- tetragonal NbMo₂C (I4/mmm, No. 139): DFT (r2SCAN) average volume per atom 13.9 A^3/atom
- trigonal Cu₃Ge₄Te₂I₇ (P3m1, No. 156): HSE06+D3 average volume per atom 28.7 A^3/atom
- orthorhombic Ti₄NiH₅ (Imm2, No. 44): DFT-PBEsol average volume per atom 8.7 A^3/atom
- tetragonal tungsten monophosphide (WP) (I4₁md, No. 109): DFT (r2SCAN) average volume per atom 14.5 A^3/atom; vs experiment: WP (Pnma): volume 14.39 Å³/atom (diffraction)